{"compound": "CdTe", "space_group": "R3m, no. 160", "method": "DFT (r2SCAN)", "remark": "without LO-TO splitting", "highest Γ-point phonon frequency [cm^-1]": 160, "experiment": "CdTe (F-43m): highest zone-centre phonon = 141 cm⁻¹ (Raman scattering)"}
{"compound": "ordered Ba0.5Sr0.5", "space_group": "P-3m1, no. 164", "method": "DFT (PBEsol)", "remark": "doubtful", "electron-phonon resistivity at 300 K [μΩ·cm]": 112}
{"compound": "Zr3AgZn2", "space_group": "P4mm, no. 99", "method": "DFT-LDA", "remark": "doubtful: it relaxed to a cell whose proportions differ from the given one's by over 8%", "V/N [Å³ per atom]": 18}
{"compound": "ZrAgZnIn", "space_group": "P4mm, no. 99", "method": "DFT (PBEsol)", "E_f [eV atom⁻¹]": -0.2}
{"compound": "pyrochlore Lu2Zr2O7", "space_group": "Fd-3m, no. 227", "method": "PBE0", "calculated band gap [eV]": 4.7}
{"compound": "Ba2Te2SeS", "space_group": "P1", "system": "+2.4% biaxial strain in the (001) plane", "method": "DFT (r2SCAN)", "strain energy E_s [meV atom⁻¹]": 5.584, "avg. in-plane stress (+ = tension) [GPa]": 0.986}
{"compound": "CuAg3", "space_group": "Pm-3m", "method": "r2SCAN+SOC", "E_f [eV atom⁻¹]": 0.1}
{"compound": "Sr2ZnCd3Ga2Si2", "space_group": "C2, no. 5", "method": "PET-OMat-S (machine-learned potential)", "V/N [Å³ per atom]": 23}